Formula	Symmetry	Case	Method	Result	experimental value
platinum sulfide PtS2	P-3m1, no. 164	-	PBE+D3(BJ)	elastic stiffness constant C44 48.88 GPa	-
titanium aluminum nitride Ti3AlN4	R-3m, no. 166	-	MACE-MPA-0 (machine-learned potential)	elastic stiffness constant C44 154.4 GPa; Voigt-Reuss-Hill Poisson ratio ν_VRH 0.242; longitudinal sound speed in the polycrystalline material 9.291 km/s; transverse wave speed cT in a polycrystalline solid 5.423 km/s; Debye characteristic temperature from elastic data 850.0 K	-
ruthenium tungsten nitride RuWN2	R-3m, no. 166	-	PET-OMAD-S (machine-learned potential)	elastic stiffness constant C44 106.5 GPa; Voigt-Reuss-Hill Poisson ratio ν_VRH 0.388; longitudinal sound speed in the polycrystalline material 5.794 km/s; transverse wave speed cT in a polycrystalline solid 2.475 km/s; Debye characteristic temperature from elastic data 390.4 K	-
magnesium zinc oxide Mg3ZnO4	R-3m, no. 166	-	rigid-ion Morse (force field)	elastic stiffness constant C44 100.4 GPa	-
InGa6As3Sb4	R3m, no. 160	-	PET-OMat-S (machine-learned potential)	elastic stiffness constant C44 24.96 GPa; Voigt-Reuss-Hill Poisson ratio ν_VRH 0.258; Vickers hardness predicted by an empirical model 4.046 GPa; longitudinal sound speed in the polycrystalline material 3.966 km/s; transverse wave speed cT in a polycrystalline solid 2.264 km/s; Debye characteristic temperature from elastic data 246.0 K	-
Ga5PAs3Sb	R3m, no. 160	-	PBEsol	elastic stiffness constant C44 35.87 GPa; Voigt-Reuss-Hill Poisson ratio ν_VRH 0.254; Vickers hardness predicted by an empirical model 5.889 GPa; longitudinal sound speed in the polycrystalline material 4.780 km/s; transverse wave speed cT in a polycrystalline solid 2.744 km/s; Debye characteristic temperature from elastic data 317.8 K	-
TiRu	Pm-3m	on the lattice of HfRu	PBEsol	elastic stiffness constant C44 52.06 GPa; Voigt-Reuss-Hill Poisson ratio ν_VRH 0.233; longitudinal sound speed in the polycrystalline material 5.242 km/s; transverse wave speed cT in a polycrystalline solid 3.095 km/s; Debye characteristic temperature from elastic data 400.8 K	-
ruthenium cobalt nickel silicide RuCo2NiSi8	R3m, no. 160	-	SevenNet-0 (machine-learned potential)	elastic stiffness constant C44 13.94 GPa; Voigt-Reuss-Hill Poisson ratio ν_VRH 0.458; longitudinal sound speed in the polycrystalline material 5.796 km/s; transverse wave speed cT in a polycrystalline solid 1.608 km/s; Debye characteristic temperature from elastic data 229.1 K	-
Zn2STe	R3m, no. 160	-	MACE-MPA-0 (machine-learned potential)	elastic stiffness constant C44 18.40 GPa; Voigt-Reuss-Hill Poisson ratio ν_VRH 0.311; longitudinal sound speed in the polycrystalline material 3.967 km/s; transverse wave speed cT in a polycrystalline solid 2.078 km/s; Debye characteristic temperature from elastic data 237.6 K	-
Hg3Se2Te	P3m1	-	Stillinger-Weber (force field)	elastic stiffness constant C44 15.30 GPa	-
potassium copper phosphide K4CuP2	R-3m, no. 166	-	PET-OMat-S (machine-learned potential)	elastic stiffness constant C44 5.91 GPa; Voigt-Reuss-Hill Poisson ratio ν_VRH 0.289; longitudinal sound speed in the polycrystalline material 3.796 km/s; transverse wave speed cT in a polycrystalline solid 2.067 km/s; Debye characteristic temperature from elastic data 211.9 K	-
cesium mercury phosphide Cs4HgP2	R-3m, no. 166	-	PET-OMAD-S (machine-learned potential)	elastic stiffness constant C44 4.49 GPa; Voigt-Reuss-Hill Poisson ratio ν_VRH 0.315; longitudinal sound speed in the polycrystalline material 2.293 km/s; transverse wave speed cT in a polycrystalline solid 1.191 km/s; Debye characteristic temperature from elastic data 113.3 K	-
intermetallic CeRhZn2In3	P-4m2, no. 115	-	MACE-MPA-0 (machine-learned potential)	elastic stiffness constant C44 47.03 GPa	-
Mn3PO7	R3m	-	MACE-MPA-0 (machine-learned potential)	elastic stiffness constant C44 14.30 GPa; Voigt-Reuss-Hill Poisson ratio ν_VRH 0.442; longitudinal sound speed in the polycrystalline material 6.047 km/s; transverse wave speed cT in a polycrystalline solid 1.951 km/s; Debye characteristic temperature from elastic data 286.1 K	-
intermetallic Fe2MnNi2	I4mm, no. 107	-	PET-OMat-S (machine-learned potential)	elastic stiffness constant C44 107.2 GPa; Voigt-Reuss-Hill Poisson ratio ν_VRH 0.259; longitudinal sound speed in the polycrystalline material 5.149 km/s; transverse wave speed cT in a polycrystalline solid 2.938 km/s; Debye characteristic temperature from elastic data 433.0 K	-
NbAs	I41md	-	PBE	elastic stiffness constant C44 73.72 GPa; Voigt-Reuss-Hill Poisson ratio ν_VRH 0.282; longitudinal sound speed in the polycrystalline material 5.895 km/s; transverse wave speed cT in a polycrystalline solid 3.248 km/s; Debye characteristic temperature from elastic data 413.7 K	Debye temperature 450 K (Weyl semimetal phase, single crystal, calorimetric, thermal relaxation calorimetry)
rocksalt HfN	Fm-3m, no. 225	-	PBEsol	elastic stiffness constant C44 127.0 GPa; Voigt-Reuss-Hill Poisson ratio ν_VRH 0.254; longitudinal sound speed in the polycrystalline material 6.093 km/s; transverse wave speed cT in a polycrystalline solid 3.500 km/s; Debye characteristic temperature from elastic data 515.5 K	C44 150 GPa (rock salt), Poisson's ratio 0.25 (cubic), Debye temperature 421 K (calorimetric)
L12 Ir3Ta	Pm-3m, no. 221	-	PBE	elastic stiffness constant C44 253.2 GPa; Voigt-Reuss-Hill Poisson ratio ν_VRH 0.236; longitudinal sound speed in the polycrystalline material 5.398 km/s; transverse wave speed cT in a polycrystalline solid 3.175 km/s; Debye characteristic temperature from elastic data 423.8 K	-
Al4As3P	P-43m, no. 215	-	PBEsol	elastic stiffness constant C44 53.34 GPa; Voigt-Reuss-Hill Poisson ratio ν_VRH 0.270; Vickers hardness predicted by an empirical model 6.211 GPa; longitudinal sound speed in the polycrystalline material 6.206 km/s; transverse wave speed cT in a polycrystalline solid 3.482 km/s; Debye characteristic temperature from elastic data 410.2 K	-
Ga6AsN5	P31m, no. 157	-	GFN1-xTB (tight binding)	elastic stiffness constant C44 37.81 GPa	-
rubidium zirconium oxide Rb2Zr2O5	P4/mmm, no. 123	-	SevenNet-l3i5 (machine-learned potential)	elastic stiffness constant C44 35.54 GPa; Voigt-Reuss-Hill Poisson ratio ν_VRH 0.316; longitudinal sound speed in the polycrystalline material 5.418 km/s; transverse wave speed cT in a polycrystalline solid 2.810 km/s; Debye characteristic temperature from elastic data 361.7 K	-
Sr	Im-3m	-	r²SCAN	elastic stiffness constant C44 11.23 GPa; Voigt-Reuss-Hill Poisson ratio ν_VRH 0.328	Sr (α (A1), Fm-3m): Poisson's ratio 0.28 (298 K)
AlCr4GeC2	P-6m2, no. 187	-	PET-OMat-S (machine-learned potential)	elastic stiffness constant C44 98.72 GPa	-
YRuBi	F-43m	-	PBEsol	elastic stiffness constant C44 29.62 GPa; Voigt-Reuss-Hill Poisson ratio ν_VRH 0.339; longitudinal sound speed in the polycrystalline material 4.004 km/s; transverse wave speed cT in a polycrystalline solid 1.978 km/s; Debye characteristic temperature from elastic data 230.2 K	-
mercury zinc sulfide HgZnS2	P3m1, no. 156	-	SevenNet-l3i5 (machine-learned potential)	elastic stiffness constant C44 17.17 GPa; Voigt-Reuss-Hill Poisson ratio ν_VRH 0.351; longitudinal sound speed in the polycrystalline material 3.743 km/s; transverse wave speed cT in a polycrystalline solid 1.795 km/s; Debye characteristic temperature from elastic data 209.8 K	-
Ga2TeSe	P-6m2, no. 187	-	PBE+D3(BJ)	elastic stiffness constant C44 12.29 GPa; Voigt-Reuss-Hill Poisson ratio ν_VRH 0.233	-
indium scandium oxide InScO3	P3m1, no. 156	-	MACE-MPA-0+D3(BJ) (machine-learned potential)	elastic stiffness constant C44 22.72 GPa; Voigt-Reuss-Hill Poisson ratio ν_VRH 0.314	-
yttrium nickel gallium carbide YNi2Ga2C	I4/mmm, no. 139	-	PET-OMat-S (machine-learned potential)	elastic stiffness constant C44 38.85 GPa; Voigt-Reuss-Hill Poisson ratio ν_VRH 0.366	-
lutetium ytterbium aluminum oxide LuYbAl2O6	P-3m1, no. 164	-	MACE-MPA-0 (machine-learned potential)	elastic stiffness constant C44 80.45 GPa	-
CoBiO2S	P4mm, no. 99	-	MACE-MPA-0 (machine-learned potential)	elastic stiffness constant C44 12.75 GPa; Voigt-Reuss-Hill Poisson ratio ν_VRH 0.322; longitudinal sound speed in the polycrystalline material 3.796 km/s; transverse wave speed cT in a polycrystalline solid 1.945 km/s; Debye characteristic temperature from elastic data 257.5 K	-
TaTe4	P4/mcc	-	PBEsol	elastic stiffness constant C44 10.62 GPa	-
InGa5As6	R3	-	GFN1-xTB (tight binding)	elastic stiffness constant C44 21.07 GPa; Voigt-Reuss-Hill Poisson ratio ν_VRH 0.298; Vickers hardness predicted by an empirical model 4.123 GPa; longitudinal sound speed in the polycrystalline material 4.262 km/s; transverse wave speed cT in a polycrystalline solid 2.285 km/s; Debye characteristic temperature from elastic data 262.8 K	-